Q: What does GGA-PBEsol give for the Sb(Co) (q = 0) defect in CoSb3 skutterudite (32-atom cell, Sb-rich) (remark: doubtful: it includes the strain energy of another functional's geometry)?
A: The energy of formation is 3.04 eV.

Experimentally, HfO2 (P21/c) has a volume of 11.53 Å³/atom (diffraction).
Q: What does r²SCAN give for monoclinic HfO2?
A: The atomic volume is 11.4 Å³ per atom.

Task: estimate the r²SCAN result for the (001) surface of rock-salt PbSe (Fm-3m) (9.3 Å film).
Answer: ionisation energy 4.67 eV

Q: What does PBE+D3(BJ) give for a neutral W-on-Mo antisite (site 2 of 2) in WMo3S8 (P-6m2) (48-atom cell, from the pure elements)?
A: The energy of formation is 0.16 eV.